[r2SCAN meta-GGA] rock-salt calcium sulfide (Fm-3m): B_0 = 61 GPa [experiment: bulk modulus 64 GPa]
[DFT-LDA] RuFe, thin film exposing the (110) face, approximately 8 Å thick, with Rh on the outermost Ru sites: density of states N(E) averaged over approximately E_F ± 0.2 eV = 1.490 states/eV per atom, electron spin polarization in an energy window around E_F = -10.14 %, highest spin magnetic moment among all atomic sites = 2.923 Bohr magnetons
[PBE+D3(BJ)] hexagonal Mo₂SSe₃ (P-6m2), Cl substituting for S, 1 in every 6 substituted: lattice constant a = 3.252 Å, lattice constant c = 25.13 Å, average distance from the impurity site to the 3 nearest atoms = 2.529 Å, ΔV/V (per-atom volumes) = 0.545 %
[PET-OMAD-S (machine-learned potential)] InGa2P3 (Imm2), (010) surface, 11.8 Å film: γ_surf = 0.83 J/m²
[r2SCAN meta-GGA] chalcopyrite AgGaSe2 (I-42d): lattice constant a = 6.009 Å, lattice constant c = 11.01 Å, density = 5.604 g/cm^3, average nearest-neighbour interatomic distance = 2.480 Å, shortest nearest-neighbor distance = 2.423 Å [experiment: a = 5.985, c = 10.9 Å (chalcopyrite, 298 K), density 5.71 g/cm³ (single crystal)]
[revTPSS] monoclinic Zr₂SSe₃ (Cm): calculated band gap = 0.47 eV
[SevenNet-l3i5 (machine-learned potential)] cubic barium hydride (Fm-3m), K substituting for Ba, 1 in every 16 substituted: substitutional energy = 1.72 eV
[r2SCAN meta-GGA] SnSiO4 (C2221), (110) surface, 5.1 Å film: calculated band gap = 3.40 eV
[r2SCAN meta-GGA] orthorhombic IrWO₅(110) surface (Amm2), slab thickness = 6.8 Å: density of states N(E) averaged over approximately E_F ± 0.2 eV = 0.341 states/eV per atom
[SevenNet-l3i5 (machine-learned potential)] monoclinic GeSiN₂O (P2₁): cell volume per atom = 13.1 Å^3/atom
[DFT (PBE)] C49 TiSi2 (Cmcm), Ge substituting for Si (next to 4 Si and 4 Ti), 5% Ge: lattice constant a = 3.554 Å, lattice constant b = 13.61 Å, lattice constant c = 3.585 Å, average distance from the impurity site to the 8 nearest atoms = 2.630 Å, ΔV/V (per-atom volumes) = 0.733 %
[DFT-LDA] trigonal Zn₂NCl (P3m1), free-standing 2D crystal, 2 ML (remark: doubtful): work function φ = 4.04 eV
[DFT (PBE)] high-temperature tetragonal niobium oxyphosphate: cell volume per atom = 12.6 Å^3/atom [experiment: NbPO5 (P4/n): volume 11.97 Å³/atom (diffraction)]
[DFT (PBE)] NiPt, thin film exposing the (100) face, parent-cubic {111} orientation, thickness of about 9 Å, with replacement of the outermost platinum by copper: net spin moment = 0.41 μB per atom
[DFT-LDA] orthorhombic cesium selenide(001) surface (Pnma), slab thickness = 5.3 Å: calculated E_g^dir = 1.164 eV
[r2SCAN meta-GGA] antifluorite magnesium germanide(311) surface (Fm-3m), slab thickness = 13.4 Å: average nearest-neighbour interatomic distance = 2.643 Å, film thickness (nucleus to nucleus) = 12.07 Å, shortest nearest-neighbor distance = 2.495 Å
[r2SCAN+rVV10] Ir2P (Fm-3m), (111) surface, 9.7 Å film: density of states N(E) averaged over approximately E_F ± 0.2 eV = 0.306 states/eV per atom
[r2SCAN+rVV10] rhombohedral iron(III) bromide (R-3), neutral Fe vacancy defect, biaxially strained by -2.4% in the (0001) plane, supercell of 32 atoms, iron-rich (remark: doubtful: it includes the strain energy of another functional's geometry): defect formation energy = 5.06 eV
[revPBE] tetragonal HfNi₂Si₂ (I4/mmm): density of states N(E) averaged over approximately E_F ± 0.2 eV = 0.549 states/eV per atom
[DFT (PBE)] HfNb3Al2C2 (P3m1), neutral Al vacancy (next to 6 Al and 6 Nb), 32-atom cell: density of states N(E) averaged over approximately E_F ± 0.4 eV = 0.406 states/eV per atom
[r2SCAN+rVV10] tetragonal SnPbTe₂ (P4/mmm): highest Γ-point phonon frequency of the simulation cell = 87.17 cm^-1
[DFT (PBEsol)] rock-salt scandium nitride(001) surface (Fm-3m), slab thickness = 6.7 Å: ionization potential = 3.53 eV
[DFT (PBE)] trigonal YSc₂In₃N₆ (P3m1), neutral N self-interstitial, supercell of 36 atoms (remark: doubtful: the moment doesn't fit the electron count, so bands are partly filled on this k-mesh): calculated largest energy gap near the Fermi level = 0.538 eV, calculated HOMO-LUMO energy gap ΔE_HL = 0.000 eV
[DFT (PBEsol)] cubic CoNi₃Si₈ (Pm-3m), As substituting for Si, 6.25% As substitution: density of states N(E) averaged over approximately E_F ± 0.4 eV = 0.241 states/eV per atom